Calculated properties

When the (11$\bar{2}$0) face of In$_{2}$PSb [P3m1] (8.7 Å film) is calculated with DFT (LDA), the average nearest-neighbor distance is 2.572 angstrom, the vertical distance between the film's topmost and bottommost nuclei is 7.573 angstrom and the shortest nearest-neighbor distance is 2.481 angstrom. We ran r²SCAN+rVV10 on ilmenite nickel titanium oxide (remark: not the ground state) and found that its net magnetic moment μ is 0.40 Bohr magnetons per atom. Experimentally, it has a saturation moment per atom of 0.446 μB (in a saturating field, 1.5 K, pulsed-field magnetisation). When the (001) face of titania(B) [C2/m] (6.3 Å film) is calculated with DFT (LDA), the E$_{vac}$ − E$_{CBM}$ is 4.87 eV. In experiments on TiO2 (rutile, P42/mnm), the electron affinity is 4 eV. When the neutral V$_{O}$ defect (next to 2 Sc) in Ba$_{2}$ScTaO$_{6}$ [P4/mmm] (30-atom cell, from the pure elements) is calculated with DFT-PBE, the formation enthalpy is 5.38 eV. We ran DFT-PBEsol on the (010) face of caesium triiodide [Pnma] (13.6 Å film) and found that its valence band maximum below the vacuum level is 5.66 eV. When the (010) face of VPtNi [Imm2] (7.3 Å film) is calculated with DFT-PBE, the density of states N(E) averaged over approximately E$_{F}$ ± 0.2 eV is 1.298 states/eV per atom. We ran PBE+D3(BJ) on Se$_{5}$S$_{4}$ [P1] and found that its V/N is 23.6 Å3/atom. When the (100) face of Zr$_{2}$N [P4$_{2}$/mnm] (8.1 Å film) is calculated with DFT-PBEsol, the work function φ is 3.34 eV. We ran DFT-PBEsol on the (11-20) surface of Sc2O3 [P-3m1] (10.1 Å film) and found that its valence band maximum below the vacuum level is 4.91 eV. When the neutral V$_{Ga}$ defect (next to 1 Ga and 3 Te) in a sheet of Ga$_{2}$TeSe (36-atom cell) is calculated with DFT-PBEsol, the computed widest gap in the density of states around E$_{F}$ is 0.237 eV and the computed E$_{gap}$ (HOMO-LUMO) is 0.000 eV. We ran DFT-HSE06 on the (110) face of zinc telluride [F$\bar{4}$3m] (8.6 Å film) and found that its E$_{vac}$ − E$_{CBM}$ is 2.90 eV. Experimentally, ZnTe (cubic, F-43m) has an electron affinity of 3.53 eV (298 K). When a (001) thin film of CdIn$_{2}$ (about 8 Å thick ({111} on the underlying cubic axes)) is calculated with LDA (VWN)+SOC (remark: doubtful: the k-mesh, or the interpolation on it, may be too coarse), the density of states N(E) averaged over approximately E$_{F}$ ± 0.2 eV is 0.648 states/eV per atom. When the Zn$_{Fe}$ defect in LuFe$_{2}$ [Fd$\bar{3}$m] (1 in 16) is calculated with DFT-PBE (remark: doubtful), the net μ$_{spin}$ per cell is 24.2 μ_B. When the As$_{Se}$ defect (next to 3 Nb) in NbWSe$_{2}$Te$_{2}$ [P3m1] (25% As) is calculated with rev-vdW-DF2 (remark: doubtful: the average over energy may be far from the value at the Fermi level itself, and can even change the other way), the density of states N(E) averaged over approximately E$_{F}$ ± 0.4 eV is 0.485 states/eV per atom. When the (110) face of Ni$_{2}$CuAl [Pmm2] (8.3 Å film) is calculated with DFT-PBE (remark: doubtful: it includes the strain energy of another functional's geometry), the surface energy γ is 1.35 J/m2. We ran PET-OMAD-S (machine-learned potential) on the (110) face of β-elemental tin (12.6 Å film) and found that its surface energy γ is 0.61 J/m2. In the lab, Sn (I41/amd) shows a mean surface energy of 0.685 J/m² (at the melting point). When the (100) face of TiNbO$_{4}$ [I$\bar{4}$m2] (7.8 Å film) is calculated with PBE+U, the work function φ is 3.69 eV. We ran DFT-PBE on the (100) surface of Ag [C2/m] (10.3 Å film) and found that its density of states N(E) averaged over approximately E$_{F}$ ± 0.2 eV is 0.274 states/eV per atom. We ran Stillinger-Weber (force field) on Cd6Se5S [P31m] and found that its polycrystalline shear modulus in the Voigt-Reuss-Hill approximation is 32.79 GPa, its Hill-averaged Young's modulus is 81.98 GPa, its E$_{mix}$ (ref. CdSe and CdS, both P63mc) is 1.849 meV/atom, its Poisson's ratio (Voigt–Reuss–Hill average) is 0.250, its polycrystalline longitudinal elastic wave velocity v$_{l}$ is 4.190 km/s and its transverse acoustic velocity v$_{T}$ in polycrystalline form is 2.418 km/s. When the (110) face of ScCoSn [Fmmm] (9.1 Å film) is calculated with DFT-PBE, the work function φ is 3.51 eV. We ran DFT (LDA) on the (100) surface of LaRhGe3 [I4mm] (8.9 Å film) and found that its work function φ is 4.34 eV. We ran DFT-PBE on the Ga$_{Pb}$ defect in Ag$_{5}$Pb$_{2}$O$_{6}$ [P$\bar{3}$1m] (1 in 4) and found that its density of states N(E) averaged over approximately E$_{F}$ ± 0.4 eV is 0.071 states/eV per atom. We ran DFT-PBEsol on the neutral F$_{i}$ defect in 2H-carborundum [P6$_{3}$mc] (48-atom cell, Si-rich) and found that its formation enthalpy is 1.85 eV. We ran DFT-PBEsol on the neutral V$_{As}$ defect (site 1 of 4) in In$_{3}$As$_{2}$Sb [P3m1] (36-atom cell, from the pure elements) and found that its formation enthalpy is 2.33 eV. We ran DFT-r2SCAN on the neutral V$_{Zr}$ defect in zirconium mononitride [P6$_{3}$/mmc] (36-atom cell) and found that its average outward breathing displacement of the defect's nearest neighbours is 0.117 angstrom and its largest atomic shift in the host crystal is 0.119 angstrom. We ran DFT-PBEsol on the neutral V$_{Si}$ defect in YRu$_{2}$Si$_{2}$ [I4/mmm] (25-atom cell) and found that its density of states N(E) averaged over approximately E$_{F}$ ± 0.4 eV is 0.678 states/eV per atom. We ran DFT-PBE on the (10$\bar{1}$0) face of TiReSi [P$\bar{6}$2m] (13.7 Å film) and found that its density of states N(E) averaged over approximately E$_{F}$ ± 0.2 eV is 0.567 states/eV per atom. When the (11$\bar{2}$0) face of Ga$_{2}$CO [R3m] (6.6 Å film) is calculated with DFT-PBEsol, the average nearest-neighbor distance is 1.912 angstrom, the vertical distance between the film's topmost and bottommost nuclei is 5.416 angstrom and the shortest nearest-neighbor distance is 1.872 angstrom. We ran DFT-PBE on the (001) surface of Au [Fm-3m] (12.5 Å film) and found that its surface energy γ is 0.90 J/m2. Measurements on Au (Fm-3m) find a mean surface energy of 1.35 J/m². We ran DFT-r2SCAN on the Te$_{P}$ defect (site 2 of 3) in Nb$_{3}$AsP$_{2}$ [C2] (1 in 12) and found that its lattice parameter a is 4.806 angstrom, its lattice parameter b is 11.65 angstrom, its cell length c is 7.587 angstrom, its ⟨d⟩ from the doped site to its 6 NNs is 2.689 angstrom and its volumetric strain based on volume per atom is 1.799 %. When a neutral C vacancy (site 1 of 4) in Sn3Si5C4Ge4 [P3m1] (48-atom cell, from the pure elements) is calculated with DFT-PBEsol, the formation enthalpy is -0.02 eV. We ran DFT (LDA) on a nanosheet of WMoSe$_{4}$ [Pmma] (1 layer) (remark: doubtful: it includes the strain energy of another functional's geometry) and found that its heat of formation is -0.62 eV/atom.